DFT results

## GeSe, free-standing 2D crystal, +1.6% uniaxial strain along a shortest lattice vector
HSE06@PBE results
theoretical bandgap energy: 1.25 eV

## InAl5P3As3 [Cm]
PBE0@PBE results
theoretical bandgap energy: 2.57 eV

## Be2ZnCd3Te6 [P1]
HSE06@PBE results
theoretical bandgap energy: 2.23 eV

## ordered Hf0.75Zr0.25O2 [Cmmm]
r²SCAN results
theoretical bandgap energy: 3.99 eV

## Zr3Si3N8 [C2], at 4 GPa
HSE06@PBE results
theoretical bandgap energy: 2.81 eV

## ordered Hf0.8Zr0.2N [I4/mmm]
revTPSS results
theoretical bandgap energy: 0.00 eV

## LiMnF3 [R-3], -0.5% biaxial strain in the (11-20) plane
r²SCAN results
theoretical bandgap energy: 3.79 eV

## rhombohedral Hg
HSEsol results
theoretical bandgap energy: 0.00 eV
measured: band gap = 0 eV (solid, a metal, no gap)

## stannite Cu2ZnGeS4 [I-42m]
vdW-DF2 results
theoretical bandgap energy: 0.59 eV
measured: band gap = 2.25 eV (stannite, 300 K, direct)

## ZrSi3O8 [P2/m]
GGA-PBE results
theoretical bandgap energy: 1.33 eV

## Ag6InSn [Pmm2], +1% biaxial strain in the (100) plane
r²SCAN results
theoretical bandgap energy: 0.00 eV

## Hf2PbSiO8 [I-4m2]
mBJ results
theoretical bandgap energy: 3.41 eV

## ScZnInO4 [R3m], +2.25% biaxial strain in the (11-20) plane, other dimensions held
r²SCAN results
theoretical bandgap energy: 2.09 eV

## ZnSiN2 [R-3m]
PBE0@PBE results
theoretical bandgap energy: 4.17 eV

## tetragonal LiInO2, +2.4% biaxial strain in the (001) plane
GGA-PBEsol results
theoretical bandgap energy: 1.95 eV
measured: LiInO2 (I41/amd): optical gap = 4.0 eV (from a Tauc plot, at an unstated temperature, by diffuse reflectance, on a powder)

## GeSi2 [P3m1]
GFN1-xTB (tight binding) results
theoretical bandgap energy: 0.38 eV